First-principles data

Calculations on Ba1 Na1 O9 P3 in P212121 (r2SCAN-optimized structure) with G0W0 from r²SCAN yield a calculated least direct gap of 9.26 eV. With G0W0 from HSE06, we obtain for yttrium gallium garnet (Y3Ga5O12) (r2SCAN-optimized structure) a calculated least direct gap of 6.51 eV. In the lab, it shows an optical gap of 5.93 eV (8 K, host exciton peak). Calculations on CsNO3 in P31 with HSE yield a calculated least direct gap of 5.57 eV. With an optimally tuned hybrid with spin-orbit coupling, we obtain for Cu1 K2 Nb1 S4 in Fddd (using the r2SCAN-rVV10 relaxed structure) a calculated least direct gap of 3.88 eV.